Computed values

Q: What does DFT-r2SCAN give for SrMgSn(PO<sub>4</sub>)<sub>2</sub> in P-1 (remark: without LO-TO splitting)?
A: The highest-frequency Γ mode without LO–TO splitting is 1137 cm^-1.

Task: estimate the r2SCAN+U result for KUO3 in Pm-3m (remark: without LO-TO splitting).
Answer: highest-frequency Γ mode without LO–TO splitting 442 cm^-1

Task: estimate the r2SCAN+U result for Sr4CoSbO8 in Cmmm (remark: has imaginary modes; without LO-TO splitting).
Answer: highest-frequency Γ mode without LO–TO splitting 763 cm^-1

Task: estimate the DFT-r2SCAN result for CuPdP<sub>2</sub>O<sub>7</sub> in C2/c (remark: without LO-TO splitting).
Answer: highest-frequency Γ mode without LO–TO splitting 1192 cm^-1

Task: estimate the r2SCAN+rVV10 result for C<sub>12</sub>H<sub>8</sub>Br<sub>2</sub>MnN<sub>4</sub> in Pnnm (remark: has imaginary modes; without LO-TO splitting).
Answer: highest-frequency Γ mode without LO–TO splitting 3224 cm^-1

Q: What does DFT-r2SCAN give for MnV2Se4 in C2/m (remark: without LO-TO splitting)?
A: The highest-frequency Γ mode without LO–TO splitting is 309 cm^-1.

Q: What does r2SCAN+rVV10 give for CuGa2AsTe2 in I-4m2 (remark: without LO-TO splitting)?
A: The highest-frequency Γ mode without LO–TO splitting is 252 cm^-1.

Task: estimate the r2SCAN+rVV10 result for ordered Mg<sub>0.5</sub>Zn<sub>0.5</sub>Te in Pmn2<sub>1</sub> (remark: without LO-TO splitting).
Answer: highest-frequency Γ mode without LO–TO splitting 274 cm^-1

Task: estimate the DFT-r2SCAN result for Pb<sub>2</sub>TmSbO<sub>6</sub> in R-3 (remark: has imaginary modes; without LO-TO splitting).
Answer: highest-frequency Γ mode without LO–TO splitting 752 cm^-1

Task: estimate the DFT-r2SCAN result for La<sub>2</sub>SnO<sub>2</sub>S<sub>3</sub> in Pnma (remark: without LO-TO splitting).
Answer: highest-frequency Γ mode without LO–TO splitting 519 cm^-1

Q: What does DFT-r2SCAN give for Sr<sub>2</sub>Ca(BO<sub>3</sub>)<sub>2</sub> in C2/m (remark: without LO-TO splitting)?
A: The highest-frequency Γ mode without LO–TO splitting is 1264 cm^-1.

Q: What does r2SCAN+U give for Sr2YMn3O8 in P4/mmm (remark: without LO-TO splitting)?
A: The highest-frequency Γ mode without LO–TO splitting is 568 cm^-1.

Q: What does DFT-r2SCAN give for Ba<sub>3</sub>SrIr<sub>2</sub>O<sub>9</sub> in C2/c (remark: without LO-TO splitting)?
A: The highest-frequency Γ mode without LO–TO splitting is 767 cm^-1.

Experimentally, ZrO2 (monoclinic, P21/c) has a highest zone-centre phonon of 753 cm⁻¹ (powder, Raman spectroscopy).
Task: estimate the DFT-r2SCAN result for ZrO2 in Pnma (remark: without LO-TO splitting).
Answer: highest-frequency Γ mode without LO–TO splitting 689 cm^-1

Q: What does DFT-r2SCAN give for ZnSbAsO<sub>6</sub> in P-31c (remark: without LO-TO splitting)?
A: The highest-frequency Γ mode without LO–TO splitting is 732 cm^-1.

Task: estimate the r2SCAN+U result for CsVOF3 in Pbam (remark: without LO-TO splitting).
Answer: highest-frequency Γ mode without LO–TO splitting 1037 cm^-1

Q: What does r2SCAN+U give for YCr<sub>3</sub>(BO<sub>3</sub>)<sub>4</sub> in R32 (remark: without LO-TO splitting)?
A: The highest-frequency Γ mode without LO–TO splitting is 1328 cm^-1.

Q: What does r2SCAN+rVV10 give for Rb<sub>3</sub>InS<sub>3</sub> in C2/m (remark: without LO-TO splitting)?
A: The highest-frequency Γ mode without LO–TO splitting is 338 cm^-1.

Task: estimate the r2SCAN+U result for Y<sub>2</sub>CoPtO<sub>6</sub> in P2<sub>1</sub>/c (remark: without LO-TO splitting).
Answer: highest-frequency Γ mode without LO–TO splitting 619 cm^-1

Q: What does r2SCAN+U give for ZnMnO(AsO<sub>4</sub>) in Pnma (remark: without LO-TO splitting)?
A: The highest-frequency Γ mode without LO–TO splitting is 907 cm^-1.

Task: estimate the r2SCAN+rVV10 result for AsSF in P2<sub>1</sub>/m (remark: without LO-TO splitting).
Answer: highest-frequency Γ mode without LO–TO splitting 530 cm^-1

Q: What does r2SCAN+U give for Mn(HSO<sub>4</sub>)<sub>2</sub> in P2<sub>1</sub>/c (remark: without LO-TO splitting)?
A: The highest-frequency Γ mode without LO–TO splitting is 3320 cm^-1.

Task: estimate the DFT-r2SCAN result for MgZn3Se4 in I-42m (remark: without LO-TO splitting).
Answer: highest-frequency Γ mode without LO–TO splitting 295 cm^-1

Task: estimate the DFT-r2SCAN result for BaIr2O6 in R3 (remark: without LO-TO splitting).
Answer: highest-frequency Γ mode without LO–TO splitting 702 cm^-1

Task: estimate the DFT-r2SCAN result for Zr<sub>2</sub>Al<sub>3</sub>C<sub>4</sub> in P6<sub>3</sub>/mmc (remark: has imaginary modes; without LO-TO splitting).
Answer: highest-frequency Γ mode without LO–TO splitting 790 cm^-1

Task: estimate the r2SCAN+rVV10 result for AgInSnSe3 in Cmcm (remark: has imaginary modes; without LO-TO splitting).
Answer: highest-frequency Γ mode without LO–TO splitting 210 cm^-1

Task: estimate the r2SCAN+rVV10 result for Cs<sub>3</sub>CdBr<sub>5</sub> in I4/mcm (remark: without LO-TO splitting).
Answer: highest-frequency Γ mode without LO–TO splitting 195 cm^-1

Q: What does DFT-r2SCAN give for lautite (CuAsS) in Pnma (remark: without LO-TO splitting)?
A: The highest-frequency Γ mode without LO–TO splitting is 370 cm^-1.

Task: estimate the DFT-r2SCAN result for Sc2S3 in Pnma (remark: without LO-TO splitting).
Answer: highest-frequency Γ mode without LO–TO splitting 373 cm^-1

Q: What does r2SCAN+rVV10 give for Hf(SeO<sub>3</sub>)<sub>2</sub> in R3 (remark: without LO-TO splitting)?
A: The highest-frequency Γ mode without LO–TO splitting is 925 cm^-1.

Q: What does DFT-r2SCAN give for Rb<sub>2</sub>Cd(CO<sub>3</sub>)<sub>2</sub> in R-3m (remark: without LO-TO splitting)?
A: The highest-frequency Γ mode without LO–TO splitting is 1400 cm^-1.

Task: estimate the DFT-r2SCAN result for BiScO<sub>3</sub> in Pnma (remark: without LO-TO splitting).
Answer: highest-frequency Γ mode without LO–TO splitting 664 cm^-1